Calculated properties

SnGe3 [P3m1], -2% uniaxial strain along [11-20] by r2SCAN -> near-Fermi-level density of states (DOS, window half-width ≈ 0.2 eV) 0.052 states/eV per atom, strain energy 3.744 meV atom⁻¹, uniaxial stress (+ tensile, − compressive) -2.195 GPa
Mn2SrBa2O8 [R-3m], (0001) biaxial strain, ε = +0.75% by HSE06 -> highest spin magnetic moment among all atomic sites 1.622 μB, strain energy 0.677 meV atom⁻¹, mean biaxial stress (tension positive) 0.949 GPa
bixbyite aluminium oxide [Ia-3] by PBEsol (remark: without LO-TO splitting) -> maximum zone-center phonon frequency (no LO-TO splitting) 795 cm⁻¹; vs measured: Al2O3 (corundum, R-3c): highest zone-centre phonon 751 cm⁻¹ (ceramic, Raman backscattering)
NbAg3Se2Te2 [Cmm2] by HSE06 -> volume per atom 32 A^3/atom
CaB2SiO6 [R-3] by PBEsol -> lowest zone-centre optic mode frequency (negative when imaginary) 189.8 cm⁻¹
Al3Co2Fe4Si3 [Imm2] by TM -> near-Fermi-level density of states (DOS, window half-width ≈ 0.4 eV) 0.265 states/eV per atom
scandium monosilicide [Pnma] by r²SCAN-L -> near-Fermi-level density of states (DOS, window half-width ≈ 0.2 eV) 0.483 states/eV per atom
chalcopyrite copper gallium selenide [I-42d] by r²SCAN0 -> theoretical direct band gap 2.247 eV; vs measured: band gap 1.7 eV (chalcopyrite, direct)